Band gap, by material and method

### Hg2GeTe4 (I-4)
| source | value | notes |
|---|---|---|
| r2SCAN meta-GGA | 0.46 eV | calculated |
| DFT (PBEsol) | 0.00 eV | calculated |
| HSE06 hybrid DFT | 0.79 eV | calculated |
| r2SCAN+D4 | 0.46 eV | calculated |
| G0W0 with spin-orbit coupling | 0.60 eV | calculated |
| lab | 0.4 eV | polycrystal, Goldsmid-Sharp estimate from the measured Seebeck maximum |

### CsCdInTe3 (C2/c)
| source | value | notes |
|---|---|---|
| r2SCAN+rVV10, corrected for spin-orbit coupling | 1.48 eV | calculated |
| DFT (PBEsol) | 1.26 eV | calculated |
| LAK | 1.65 eV | calculated |
| r2SCANh | 2.20 eV | calculated |
| DFT (PBE) | 1.19 eV | calculated |
| lab | 1.78 eV | direct |

### YCuTe2 (P-3m1)
| source | value | notes |
|---|---|---|
| AM05+U | 0.19 eV | calculated |
| DFT-LDA | 0.16 eV | calculated |
| B3PW91 | 1.30 eV | calculated |
| SCAN | 0.35 eV | calculated |
| DFT (PBEsol) | 0.00 eV | calculated |
| lab | 0.6 eV | low-temperature trigonal, ceramic |

### YZnAsO (P4/nmm)
| source | value | notes |
|---|---|---|
| DFT-LDA | 1.16 eV | calculated |
| HSE06 hybrid DFT | 1.81 eV | calculated |
| DFT (PBEsol) | 1.16 eV | calculated |
| r2SCAN meta-GGA | 1.61 eV | calculated |
| mBJ | 1.84 eV | calculated |
| lab | 1.9 eV | optical |

### BaTiSe3 (P63/mmc)
| source | value | notes |
|---|---|---|
| DFT (PBE) | 0.00 eV | calculated |
| HSE06 hybrid DFT | 0.00 eV | calculated |
| DFT (PBEsol) | 0.00 eV | calculated |
| DFT-LDA | 0.00 eV | calculated |
| r2SCAN meta-GGA | 0.00 eV | calculated |
| lab | 0.2 eV | polarised FTIR transmission |

### BaAlGe (P-6m2)
| source | value | notes |
|---|---|---|
| PBEsol+D3(BJ) | 0.00 eV | calculated |
| rev-vdW-DF2 | 0.00 eV | calculated |
| DFT (PBE) | 0.00 eV | calculated |
| WC | 0.00 eV | calculated |
| DFT (PBEsol) | 0.00 eV | calculated |
| lab | 0 eV | a metal, no gap |

### fergusonite TbTaO4
| source | value | notes |
|---|---|---|
| HSE06 hybrid DFT | 4.56 eV | calculated |
| r2SCAN meta-GGA | 0.51 eV | calculated |
| HISS | 5.84 eV | calculated |
| HSE12 | 5.32 eV | calculated |
| lab | 4.0 eV | optical transmittance |

### HfOs2 (P63/mmc)
| source | value | notes |
|---|---|---|
| DFT (PBE) | 0.00 eV | calculated |
| HSE06 hybrid DFT | 0.00 eV | calculated |
| DFT (PBEsol) | 0.00 eV | calculated |
| r2SCAN meta-GGA | 0.00 eV | calculated |
| DFT-LDA | 0.00 eV | calculated |
| lab | 0 eV | C14, a metal, no gap |

### TiBe2 (Fd-3m)
| source | value | notes |
|---|---|---|
| r2SCAN meta-GGA | 0.00 eV | calculated |
| DFT (PBEsol) | 0.00 eV | calculated |
| DFT (PBE) | 0.00 eV | calculated |
| lab | 0 eV | a metal, no gap |

### CsNi2Se2 (I4/mmm)
| source | value | notes |
|---|---|---|
| DFT (PBE) | 0.00 eV | calculated |
| r2SCAN+rVV10 | 0.00 eV | calculated |
| LAK | 0.00 eV | calculated |
| lab | 0 eV | metallic, no gap |

### anti-bixbyite Mg3N2
| source | value | notes |
|---|---|---|
| GW (G₀W₀@r2SCAN) | 3.29 eV | calculated |
| HISS | 3.55 eV | calculated |
| HSE06 hybrid DFT | 2.75 eV | calculated |
| r2SCAN meta-GGA | 2.22 eV | calculated |
| DD-RSH-CAM | 3.34 eV | calculated |
| lab | 2.8 eV | anti-bixbyite |

### URuAl (P-62m)
| source | value | notes |
|---|---|---|
| DFT (PBE) | 0.00 eV | calculated |
| r2SCAN meta-GGA | 0.00 eV | calculated |
| lab | 0 eV | a metal, no gap |

### Ba2PbO4 (I4/mmm)
| source | value | notes |
|---|---|---|
| HSE06+D3 | 2.66 eV | calculated |
| lab | 1.45 eV | optical gap, from a Tauc plot, at an unstated temperature, by diffuse reflectance, on a powder |
| lab | 1.7 eV | tetragonal, powder |

### sudburyite (PdSb)
| source | value | notes |
|---|---|---|
| r2SCAN meta-GGA | 0.00 eV | calculated |
| DFT-LDA | 0.00 eV | calculated |
| DFT (PBEsol) | 0.00 eV | calculated |
| DFT (PBE) | 0.00 eV | calculated |
| HSE06 hybrid DFT | 0.00 eV | calculated |
| lab | 0 eV | B8_1, a metal, no gap |

### KCuZrSe3 (Cmcm)
| source | value | notes |
|---|---|---|
| DFT (PBEsol) | 0.15 eV | calculated |
| DFT (PBE) | 0.26 eV | calculated |
| r2SCAN meta-GGA | 0.51 eV | calculated |
| r2SCAN+rVV10 | 0.49 eV | calculated |
| HSE06 hybrid DFT | 1.01 eV | calculated |
| lab | 0.9 eV | powder, diffuse reflectance |

### SrPdGe3 (I4mm)
| source | value | notes |
|---|---|---|
| r2SCAN meta-GGA | 0.00 eV | calculated |
| HSE06 hybrid DFT | 0.00 eV | calculated |
| DFT (PBEsol) | 0.00 eV | calculated |
| r2SCAN+rVV10 | 0.00 eV | calculated |
| DFT-LDA | 0.00 eV | calculated |
| lab | 0 eV | BaNiSn3 type, a metal, no gap |